Computed values

| Crystal | Symmetry | System | Theory | Result | experiment |
|---|---|---|---|---|---|
| AlScYN3 | P3m1, no. 156 | +0.8% uniaxial strain along [1-100] | r2SCAN | lattice constant a 3.210 Å; lattice constant c 7.752 Å; density 4.897 g/cm³; mean distance to the nearest neighbour 2.216 Å; shortest distance from Al to its first shell of neighbours 2.141 Å; longest distance from Al to its first shell of neighbours 2.194 Å | - |
| LiCdSeI | R3m | on the lattice of LiHgSeI | GW (G₀W₀@PBE) | theoretical band gap 2.39 eV | - |
| rutile HfO2 | P42/mnm, no. 136 | - | r2SCAN | volume 12.4 Å³/atom | HfO2 (P21/c): volume 11.53 Å³/atom (diffraction) |
| AlGa3N3P | P3m1, no. 156 | - | PBEsol | elastic Debye temperature 564.5 K | - |